DFT results

At the LAK level, cubic CsSnCl3 [Pm-3m] shows a mean atomic volume of 35.5 Å³/atom. Measurements on it find a volume of 33.35 Å³/atom (diffraction). According to DFT (PBE), Heusler Pd2TiIn has a mean atomic volume of 16.8 Å³/atom. At the B3LYP level, niobium tin carbide MAX phase shows a mean atomic volume of 16.2 Å³/atom. According to HSE06 hybrid DFT, P2Se5 [P21/c] has a mean atomic volume of 32.9 Å³/atom. Experiment gives it a volume of 26.97 Å³/atom (295 K, diffraction). At the BEEF-vdW level, lacunar spinel AlV4S8 [No. 216] shows a mean atomic volume of 17.9 Å³/atom. At the vdW-DF3-opt2 level, L12 ScAl3 [Pm-3m] shows a mean atomic volume of 17.1 Å³/atom. According to vdW-DF3-opt2, cubic terbium(III) nitride (TbN) [No. 225] has a mean atomic volume of 14.8 Å³/atom. As measured, it has a volume of 15.01 Å³/atom (diffraction). According to BLYP, rock-salt EuS [Fm-3m] has a mean atomic volume of 26.9 Å³/atom. Experimentally, it has a volume of 26.58 Å³/atom (diffraction).